compound	symmetry	system	theory	result	experiment
FeNi3Cs4O8	Cm	-	r2SCAN+U	crystal density 4.84 g/cm³; energy relative to competing phases 42 meV per atom	-
CuAgSe	Cmcm	-	HSE06	calculated Eg 1.4 eV	-
Ag2MgLa	Fm-3m	-	r2SCAN	cell volume per atom 24 Å³/atom	-
Sb2O3	Cmcm	-	PBE	net spin moment 0.0 μB/atom	-
MnCoSe2	P-3m1	-	r2SCAN+rVV10	ΔHf -0.5 eV per atom	-
Li9BN4	C2/m	-	r2SCAN	cell volume per atom 10 Å³/atom	-
RhThGe	P-62m	-	r2SCAN	cell volume per atom 20 Å³/atom	-
AlPtSc	P-62m	-	r2SCAN	cell volume per atom 18 Å³/atom	-
CoBa2O4	Cmcm	-	r2SCAN	maximum atomic magnetic moment μ_max 2.93 μ_B; Js 0.00 T; energy gain of the FM state over the most stable alternative spin configuration -8 meV per magnetic atom	CoBa2O4 (monoclinic, P21/c): ordered moment 2.69 μB (single crystal, for Co, 5 K, single-crystal neutron diffraction)
MgCd2Bi2	P-3m1	-	r2SCAN	crystal density 7.75 g/cm³; energy relative to competing phases 33 meV per atom; atomization energy per atom 1.76 eV per atom; density of states at the Fermi level 0.20 per eV per atom	-
Ta3BN	Pnma	-	r2SCAN	ΔHf -0.9 eV per atom	-
Sn3BaS4	Pm	-	r2SCAN+rVV10	ΔHf -1.0 eV per atom	-
beta-CdP2O6	-	-	evGW0 from r2SCAN	minimum direct band gap (evGW0) 7.57 eV	-
Pt3Cs2Se4	Fmmm	-	PBE	calculated minimum direct energy gap 1.40 eV	-
GaCoMnV	F-43m	-	PBE	cell volume per atom 12 Å³/atom	-
Mn2SrP2	I4/mmm	-	r2SCAN+rVV10	ΔHf -1.0 eV per atom	-
SnIr	P213	-	r2SCAN	ΔHf -0.1 eV per atom	-
Ni12Na2As7	P-6	-	r2SCAN	cell volume per atom 13 Å³/atom	-
cubic ZrMgF6	-	-	r2SCAN	net spin moment 0.0 μB/atom	-
Th2SbI2	R-3m	-	r2SCAN	cell volume per atom 38 Å³/atom	-
orthorhombic Ca2Si	Pnma	-	r2SCAN	crystal density 2.18 g/cm³; energy relative to competing phases -43 meV per atom; atomization energy per atom 3.49 eV per atom	density 2.17 g/cm³ (PbCl2 type)
Cu3BSe3	R3	-	r2SCAN	net spin moment 0.0 μB/atom	-
NaCaLuF6	P3	-	r2SCAN	r2SCAN electronic dielectric constant 2.30	-
TiCrBN	Cmcm	-	r2SCAN	crystal density 5.85 g/cm³; energy relative to competing phases -36 meV per atom; atomization energy per atom 6.01 eV per atom; density of states at the Fermi level 0.28 per eV per atom	-
NiCuKF6	P42/mmc	element: Cu	r2SCAN+U+V (U and V by linear response)	largest magnetic moment on any atom calculated with r2SCAN+U+V 1.74 μ_B	-
LuGeSe3	R-3	-	r2SCAN+rVV10	cell volume per atom 26 Å³/atom	-
alpha-Fe2O3	R-3c	-	PBE	calculated Eg 0.6 eV	band gap 2.03 eV (hematite (alpha), powder, UV-vis diffuse reflectance)
Al2GaNi3	P4/mmm	-	r2SCAN	crystal density 7.04 g/cm³; energy relative to competing phases 10 meV per atom; atomization energy per atom 4.57 eV per atom; density of states at the Fermi level 0.41 per eV per atom	-
Be2Mg2TeSe3	C2	-	HSE06	calculated minimum direct energy gap 3.12 eV; crystal density 3.94 g/cm³; energy relative to competing phases 67 meV per atom	-
CrOsO4	Pnc2	-	r2SCAN+U	largest altermagnetic splitting between spin-up and spin-down bands 0.33 eV; mean altermagnetic band splitting 0.040 eV; altermagnetic (AM) stabilisation energy ΔE = min(E_non-AM) − min(EAM) 15.8 meV per magnetic atom	-
Au2KSbP2	C2/c	-	r2SCAN+rVV10	energy relative to competing phases 42 meV per atom	-
Be3Ru	Fm-3m	-	r2SCAN	rigidity modulus 70 GPa; Young's modulus of elasticity 185 GPa	-